When MgScGe (space group P6_3/mmc) is calculated with r²SCAN, the DOS near EF (about ±0.2 eV) is 0.373 states/eV per atom. Experiment gives Ni (Fm-3m) an ordered moment of 0.6 μB (for Ni, reduced to saturation at 0 K). When Ni (nickel) is calculated with DFT-LDA, the DOS near EF (about ±0.2 eV) is 1.692 states/eV per atom, the ⟨vF⟩ is 2.802 10⁵ m/s, the spin polarization ratio near the Fermi energy is -78.57 % and the largest on-site spin moment is 0.629 μ_B. We ran DFT-LDA on Ni2AgSn (space group Fm-3m) (+1.2% biaxial strain in the (110) plane) and found that its DOS near EF (about ±0.2 eV) is 0.566 states/eV per atom and its ⟨vF⟩ is 6.148 10⁵ m/s. We ran WC on Ag2AuAsS4 (space group P-42m) (remark: doubtful) and found that its DOS near EF (about ±0.2 eV) is 0.380 states/eV per atom. When TiHf2N3 (space group P-3m1) is calculated with r²SCAN, the DOS near EF (about ±0.2 eV) is 0.337 states/eV per atom. When In2Ti4CO (space group P-3m1) (under biaxial strain of -1% in the (0001) plane) is calculated with PBEsol+U, the DOS near EF (about ±0.2 eV) is 0.497 states/eV per atom. We ran GGA-PBE on TaScP2Cl2 (space group R-3m) and found that its DOS near EF (about ±0.2 eV) is 0.539 states/eV per atom. We ran r²SCAN on 4H-copper and found that its DOS near EF (about ±0.2 eV) is 0.299 states/eV per atom and its ⟨vF⟩ is 10.71 10⁵ m/s. We ran DFT-LDA on PtTe2 (platinum ditelluride) (space group P-3m1) (uniaxially strained by +2% along [0001]) and found that its DOS near EF (about ±0.2 eV) is 0.429 states/eV per atom and its ⟨vF⟩ is 5.477 10⁵ m/s. We ran r²SCAN+D3(BJ) on Pb4C3Ge (space group P-4m2) (remark: doubtful) and found that its DOS near EF (about ±0.2 eV) is 0.171 states/eV per atom. We ran GGA-PBEsol on BiInAg (space group Imm2) (uniaxially strained by -2% along [010]) and found that its DOS near EF (about ±0.2 eV) is 0.436 states/eV per atom, its ⟨vF⟩ is 9.429 10⁵ m/s and its longitudinal stress in uniaxial tension (+) or compression (−) is -0.367 GPa. We ran GGA-PBE on FeCuBaYO5 (space group P4mm) (under biaxial strain of -1% in the (001) plane) and found that its DOS near EF (about ±0.2 eV) is 0.190 states/eV per atom, its largest on-site spin moment is 3.285 μ_B and its strain energy Es is 2.819 meV per atom. When BaCu (space group P63/mmc) is calculated with DFT-LDA, the DOS near EF (about ±0.2 eV) is 0.652 states/eV per atom. When AlZr2 (space group I4/mcm) (under biaxial strain of -0.5% in the (001) plane) is calculated with GGA-PBEsol, the DOS near EF (about ±0.2 eV) is 1.075 states/eV per atom, the strain energy Es is 0.245 meV per atom and the mean in-plane stress σ∥ (positive = tensile) is -0.625 GPa. When ordered Sn0.25Ge0.375Si0.375 (space group Cm) (uniaxially strained by +1% along [100]) is calculated with r²SCAN, the DOS near EF (about ±0.2 eV) is 0.020 states/eV per atom. We ran GGA-PBEsol on Sn2Zn3Ag3 (space group Pm) (+1% equibiaxial strain in (010), other strain components zero) and found that its DOS near EF (about ±0.2 eV) is 0.295 states/eV per atom, its strain energy Es is 1.623 meV per atom and its mean in-plane stress σ∥ (positive = tensile) is 1.584 GPa. When Bi2FeCr (space group P-3m1) is calculated with r²SCAN, the DOS near EF (about ±0.2 eV) is 0.693 states/eV per atom, the ⟨vF⟩ is 4.215 10⁵ m/s, the spin polarization ratio near the Fermi energy is -8.17 % and the largest on-site spin moment is 3.487 μ_B. We ran GGA-PBEsol on Cu3CSe (space group Amm2) and found that its DOS near EF (about ±0.2 eV) is 0.497 states/eV per atom. Measurements on InP (F-43m) find a shear modulus of 34 GPa and a Young's modulus of 95 GPa (polycrystal). We ran DFT-LDA on rock-salt InP (space group Fm-3m) and found that its DOS near EF (about ±0.2 eV) is 0.537 states/eV per atom, its ⟨vF⟩ is 7.490 10⁵ m/s, its Hill-averaged shear modulus GH is 41.17 GPa, its VRH-averaged elastic modulus E is 107.0 GPa, its elastic tensor component C11 is 178.5 GPa and its elastic tensor component C12 is 43.84 GPa. When a free-standing 2D crystal of WTaS4 (+1.5% in-plane uniaxial strain perpendicular to the shortest lattice vector, other dimensions fixed) is calculated with GGA-PBE, the DOS near EF (about ±0.2 eV) is 0.396 states/eV per atom. When Al2RuCo (space group P4/mmm) is calculated with WC, the DOS near EF (about ±0.2 eV) is 0.558 states/eV per atom and the ⟨vF⟩ is 3.908 10⁵ m/s. When fluorite-type In2Au (+1% equibiaxial strain in (001), other strain components zero) is calculated with PBEsol+D3(BJ), the DOS near EF (about ±0.2 eV) is 0.343 states/eV per atom, the ⟨vF⟩ is 11.40 10⁵ m/s, the strain energy Es is 2.518 meV per atom and the mean in-plane stress σ∥ (positive = tensile) is 1.774 GPa. When PbCdSc4 (space group P-6m2) is calculated with DFT-LDA, the DOS near EF (about ±0.2 eV) is 1.420 states/eV per atom. When L12 AuAg3 is calculated with GGA-PBEsol, the DOS near EF (about ±0.2 eV) is 0.307 states/eV per atom, the ⟨vF⟩ is 10.72 10⁵ m/s, the Hill-averaged shear modulus GH is 35.86 GPa, the VRH-averaged elastic modulus E is 98.65 GPa, the elastic tensor component C11 is 159.0 GPa and the elastic tensor component C12 is 118.5 GPa. When PtNiSi2 (space group Pmn21) (+1.5% uniaxial strain along [010]) is calculated with GGA-PBEsol, the DOS near EF (about ±0.2 eV) is 0.276 states/eV per atom, the strain energy Es is 1.925 meV per atom and the longitudinal stress in uniaxial tension (+) or compression (−) is 2.854 GPa. When SnSb7 (space group R3m) is calculated with AM05, the DOS near EF (about ±0.2 eV) is 0.333 states/eV per atom. We ran DFT-LDA on NbRh (space group P4/mmm) and found that its DOS near EF (about ±0.2 eV) is 0.840 states/eV per atom and its ⟨vF⟩ is 5.954 10⁵ m/s. We ran GGA-PBE on InCuNiCo (space group F-43m) (remark: doubtful) and found that its DOS near EF (about ±0.2 eV) is 1.111 states/eV per atom. When IrAg (space group Cmmm) (on the lattice of IrCu) is calculated with r²SCAN, the DOS near EF (about ±0.2 eV) is 0.889 states/eV per atom and the ⟨vF⟩ is 4.821 10⁵ m/s. When Co2P (dicobalt phosphide) (space group Fm-3m) (with the lattice vectors of Rh2P) is calculated with GGA-PBE (remark: doubtful), the DOS near EF (about ±0.2 eV) is 0.808 states/eV per atom. We ran GGA-PBEsol on Ag6Mo (space group Fm-3m) (-1.5% uniaxial deformation along [111], cell otherwise fixed) and found that its DOS near EF (about ±0.2 eV) is 0.512 states/eV per atom, its spin polarization ratio near the Fermi energy is -7.35 %, its largest on-site spin moment is 2.297 μ_B, its strain energy Es is 1.918 meV per atom and its longitudinal stress in uniaxial tension (+) or compression (−) is -2.263 GPa. We ran GGA-PBE on Sn8AgAu (space group C222) (under biaxial strain of -0.75% in the (001) plane) (remark: doubtful) and found that its DOS near EF (about ±0.2 eV) is 0.437 states/eV per atom.